We ran GGA-PBE on the (010) face of TiNbO₄ [Cmmm] (13.7 Å thin film) and found that its work function is 4.42 eV.

When a 2D sheet of chromium diselenide (CrSe₂) is calculated with GGA-PBE, the work function is 5.52 eV.

We ran vdW-DF2 on Fe substituting for W in a sheet of VWS2Se2 (16.7% Fe) (remark: doubtful) and found that its work function is 5.83 eV.

We ran GGA-PBEsol on the (10-10) face of vanadium hemicarbide (V₂C) [P-3m1] (12.4 Å thin film) and found that its work function is 3.30 eV.

When the (110) face of TiNbRu₂ [P4/mmm] (4.3 Å thin film) is calculated with GGA-PBE, the work function is 4.29 eV.

Measurements on TaSe2 (P63/mmc) find a work function of 5.5 eV (film, 4 layers, in-situ ultraviolet photoemission). We ran DFT-LDA on a 2D sheet of 4Hc-tantalum(IV) selenide [P6₃mc] (N = 4 layers) and found that its work function is 5.71 eV.

When the (110) face of LiCaMg₂ [P4/mmm] (10.2 Å thin film) is calculated with GGA-PBEsol, the work function is 3.18 eV.

When the (010) surface of Be3ZnO4 [Amm2] (10.2 Å film) is calculated with GGA-PBE, the work function is 4.59 eV.

As measured, CoSi2 (Fm-3m) has a work function of 4.4 eV. When the (110) face of fluorite-type cobalt disilicide (3.8 Å thin film) is calculated with GGA-PBE, the work function is 4.75 eV.

When the (010) face of LiBi₂ [Cmcm] (15.3 Å thin film) is calculated with GGA-PBEsol, the work function is 3.90 eV.

Experimentally, NbN (phase not stated) has a work function of 3.92 eV. When the (11-20) face of WC-type niobium(III) nitride (4.4 Å thin film) is calculated with r²SCAN, the work function is 3.84 eV.

In the lab, Sc (hcp, P63/mmc) shows a work function of 3.5 eV. When the (10-10) surface of hcp Sc [P63/mmc] (11.4 Å film) is calculated with GGA-PBEsol, the work function is 3.61 eV.